First-principles data

1. Ca2TiZrO6 in P4/mmm: DFT (r2SCAN) mean atomic volume 12.7 Å3/atom
2. Co3Rh3ScP4 in Pm: PET-OMat-S (machine-learned potential) (remark: without LO-TO splitting) top zone-centre optical mode 469 cm⁻¹
3. Ni2FeLi3O6 in C2/m: DFT (r2SCAN) net magnetic moment μ 0.58 μB per atom
4. rock-salt ZrC in Fm-3m: DFT (PBE) density of electronic states g(E) within roughly 0.2 eV on either side of the Fermi level 0.154 states/eV per atom, average Fermi velocity 5.604 10⁵ m/s
5. TaW6Mo in P2/m: PET-OMAD-S (machine-learned potential) (remark: without LO-TO splitting) top zone-centre optical mode 225 cm⁻¹
6. BeZn3Te4 in Cm, +2% uniaxial strain along [001]: MACE-MPA-0 (machine-learned potential) mean atomic volume 28.2 Å3/atom
7. ordered Sn0.5Ge0.25Si0.25 in P3m1, at 1.5 GPa: GFN1-xTB (tight binding) (remark: without LO-TO splitting) top zone-centre optical mode 365 cm⁻¹
8. rock salt silver(I) fluoride in Fm-3m: PBE+D3(BJ) average Fermi velocity 2.053 10⁵ m/s, C11 74.83 GPa, C12 62.88 GPa, C44 -4.85 GPa
9. Sr3NbRu2O9 in Cmmm: MACE-MPA-0 (machine-learned potential) B_0 154 GPa
10. rhombohedral germanium monoselenide: GW (G0W0@PBE) calculated smallest valence-to-conduction band gap at the same k-point 0.579 eV; vs measured: GeSe (Pnma): smallest direct gap 1.15 eV (single crystal, room-temperature absorption)
11. ordered Hf0.5Ti0.5O2 in P-42_1m, on the lattice of HfSnO4: DFT (PBEsol) (remark: without LO-TO splitting) top zone-centre optical mode 726 cm⁻¹
12. K2BaS2 in P-3m1, -0.5% uniaxial strain along [11-20]: PET-OMAD-S+D3(BJ) (machine-learned potential) mean atomic volume 30.1 Å3/atom
13. rock salt magnesia, at 10 GPa: PET-OMAD-S+D3(BJ) (machine-learned potential) mean atomic volume 8.6 Å3/atom; vs measured: MgO (Fm-3m) at ambient pressure: volume 9.35 Å³/atom (300 K, diffraction)
14. W5Mo2 in I4/mmm: DFT (PBE) density of electronic states g(E) within roughly 0.2 eV on either side of the Fermi level 0.516 states/eV per atom
15. SnPbPCl in R3m: DFT (PBEsol) (remark: without LO-TO splitting) top zone-centre optical mode 226 cm⁻¹
16. ordered Al0.75In0.25N in I4/mmm, +1.2% uniaxial strain along [001]: DFT (r2SCAN) conduction-band effective mass 0.35 m0
17. calcite CaCO3 in R-3c: DFT (r2SCAN) conduction-band effective mass 1.85 m0
18. Al4Sr in I4/mmm, +3% uniaxial strain along [001]: DFT (PBE) (remark: doubtful) density of electronic states g(E) within roughly 0.2 eV on either side of the Fermi level 0.265 states/eV per atom
19. Hf3Co3Ge2Si in P-62m: DFT (PBE) (remark: doubtful) largest local spin magnetic moment μ_spin 0.182 Bohr magnetons
20. CaSrTa2O6 in P4/mmm: DFT (PBEsol) (remark: without LO-TO splitting) top zone-centre optical mode 713 cm⁻¹
21. HfSi3C4 in P3m1: SevenNet-0 (machine-learned potential) mean atomic volume 11.7 Å3/atom
22. SnHf2Sr3O9 in P4/mmm: TPSS ΔH_f -3.05 eV atom⁻¹
23. SnHfSr2O6 in C2/m: DFT (PBEsol) transverse elastic wave velocity in the polycrystal 3.389 km s⁻¹, Debye temperature from elastic wave velocities 474.3 K
24. SnGeSi2O8 in C2, +1.6% uniaxial strain along [100]: DFT (PBEsol) mean atomic volume 15.5 Å3/atom